Task: estimate the DFT-r2SCAN result for LiAuO [Fddd] (-1.5% uniaxial strain along [100]).
Answer: calculated bandgap 0.96 eV

Experimentally, SrSnO3 (Pnma) has a volume of 13.13 Å³/atom (diffraction).
Q: What does rigid-ion Morse (force field) give for tetragonal SrSnO3 [I4/mcm]?
A: The atomic volume is 13.4 A^3/atom.

Task: estimate the MACE-MPA-0 (machine-learned potential) result for Ti3V2Ge3 [P63/mcm] (+1.6% uniaxial strain along [0001], other dimensions held).
Answer: E(ε) − E(0) 3.738 meV atom⁻¹ and uniaxial stress (+ tensile, − compressive) 4.776 GPa

Experimentally, unstrained Lu2Si2O7 (thortveitite type, monoclinic, C2/m) has a density of 6.23 g/cm³.
Task: estimate the DFT-r2SCAN result for Lu2Si2O7 [Fd-3m] (-1% uniaxial strain along [110]).
Answer: density ρ 7.996 g/cc, mean nearest-neighbour (NN) spacing 1.875 Å, shortest Si nearest-neighbour distance 1.797 Å, longest Si bond length in the first coordination shell 1.820 Å and average lateral strain 0.262 %

Q: What does AM05 give for WC [Cmcm]?
A: The electronic density of states near the Fermi level (within about 0.2 eV) is 0.423 states/eV per atom and the Fermi velocity averaged over the Fermi surface is 7.145 10⁵ m/s.

Q: What does SevenNet-l3i5 (machine-learned potential) give for ZrHf3O8 [Cm] (remark: without LO-TO splitting)?
A: The highest phonon wavenumber at q = 0 (without LO–TO splitting) is 821 cm-1.

Q: What does DFT-PBEsol give for ScPb2TaO6 [Amm2]?
A: The atomic volume is 13.6 A^3/atom.

Task: estimate the r2SCAN+D3(BJ) result for Ta2Nb3As5 [C2/m].
Answer: electronic density of states near the Fermi level (within about 0.2 eV) 0.544 states/eV per atom

Task: estimate the DFT-PBE result for VN [Fm-3m] (on the lattice of NbN) (remark: doubtful; without LO-TO splitting).
Answer: highest phonon wavenumber at q = 0 (without LO–TO splitting) 100 cm-1

Task: estimate the PBE+D3(BJ) result for Mo4S3Se4Te [Pm] (-1% uniaxial strain along [010]).
Answer: E(ε) − E(0) 1.221 meV atom⁻¹ and uniaxial stress (+ tensile, − compressive) -1.913 GPa

Q: What does DFT-PBEsol give for Hf2Ti3NbN6 [C2/m] (+1% biaxial strain in the (001) plane)?
A: The atomic volume is 10.4 A^3/atom.

Task: estimate the SevenNet-0 (machine-learned potential) result for ZrTiMn [Imma] (remark: doubtful: it relaxed to a cell whose proportions differ from the given one's by over 8%).
Answer: bulk modulus K 150 GPa

Task: estimate the r2SCANh result for wolframite-type ScTaO4 [P2/c].
Answer: calculated bandgap 5.53 eV

Task: estimate the DFT-PBE result for B2NP [P3m1] (+2% biaxial strain in the (11-20) plane).
Answer: atomic volume 9.1 A^3/atom

Q: What does DFT-PBEsol give for δ-TiH2 [Fm-3m] (remark: without LO-TO splitting)?
A: The highest phonon wavenumber at q = 0 (without LO–TO splitting) is 1311 cm-1.

Task: estimate the PBE+D3(BJ) result for MoSSe [P63mc] (+0.8% uniaxial strain along [1-100]) (remark: doubtful).
Answer: effective mass of electrons 0.56 m₀